Simulation summary

* TaWMo2 (space group Imm2): DFT-HSE06 (remark: doubtful: it includes the strain energy of another functional's geometry) energy of formation -0.14 eV per atom
* (110)-oriented anatase-type ZrO2 surface (space group I41/amd), 4.2 Å thick film: DFT (LDA) ionization potential 5.64 eV
* AlPd14Nb (space group P4/mmm), neutral Nb on the Pd site (site 5 of 5), pure-element reservoirs, 32-atom supercell: DFT-r2SCAN defect formation energy -1.37 eV
* SnHf2Se6 (space group C2/m), two-dimensional (2D) nanosheet, 2-layer slab: optB88-vdW electron affinity 5.84 eV
* NaBaAgSnSe4 (space group I-4), (100) surface, 11.1 Å film: optB88-vdW (remark: doubtful: it includes the strain energy of another functional's geometry) surface energy 0.38 J/m²
* Pd3Ca2Sb2 (space group C2/m): DFT-PBEsol density of states within about 0.2 eV of the Fermi level 0.439 states/eV per atom, shear modulus (Hill average) 26.30 GPa, Young's modulus (Hill average) 71.26 GPa, Poisson's ratio (Hill average) 0.355, longitudinal speed of sound in a polycrystal 4.024 km/s, transverse speed of sound in a polycrystal 1.909 km/s
* CrCdTlCl6 (space group P312), neutral vacancy on the Cl sublattice, 27-atom host supercell: DFT-PBEsol net spin moment of the cell 10 μB, largest spin moment on one atom 3.398 μB
* TiSnPtS6 (space group R3), sheet, 4 layers: rVV10 (remark: doubtful) electron affinity 5.64 eV
* Hg19Cs5 (space group I4/m), In substituting for Hg (4-fold site), 1-in-19 replacement: DFT-r2SCAN substitution energy 0.41 eV
* K2AuCoO4 (space group Amm2), (010) surface, 4.4 Å film: HISS net moment 0.25 μB per atom
* Ni4PtNb (space group F-43m): DFT-PBEsol computed band gap 0.00 eV
* scheelite-type VScO4, Cd substituting for vanadium, 1-in-4 replacement: DFT-HSE06 (remark: doubtful: a hybrid seldom loses a moment, so this one has probably kept a false state from its start) computed widest gap near the Fermi level 2.578 eV, computed gap between filled and empty levels 0.000 eV, net spin moment of the cell 0.000 μB, largest spin moment on one atom 0.000 μB [measured: undoped VScO4 (I41/amd): optical gap = 3.49 eV (77 K, lowest band of the luminescence excitation spectrum)]
* (11-20)-oriented Al4Cu2Fe surface (space group R-3m), 10.2 Å thick film: DFT-r2SCAN mean distance to the nearest neighbour 2.465 Å, distance between the film's outermost nuclei 8.322 Å, shortest distance between two atoms 2.431 Å
* Cd5ZnNiMn (space group Amm2): DFT-PBEsol mean distance from Cd to its 12 nearest neighbours 2.933 Å
* MoCr4Pt (space group F-43m), neutral H interstitial, 24-atom cell: DFT-r2SCAN density of states within about 0.4 eV of the Fermi level 0.838 states/eV per atom
* ordered CsNa0.5Li0.5Te0.25Se0.75 (space group Fmm2): DFT (LDA) volume 30.4 Å³ per atom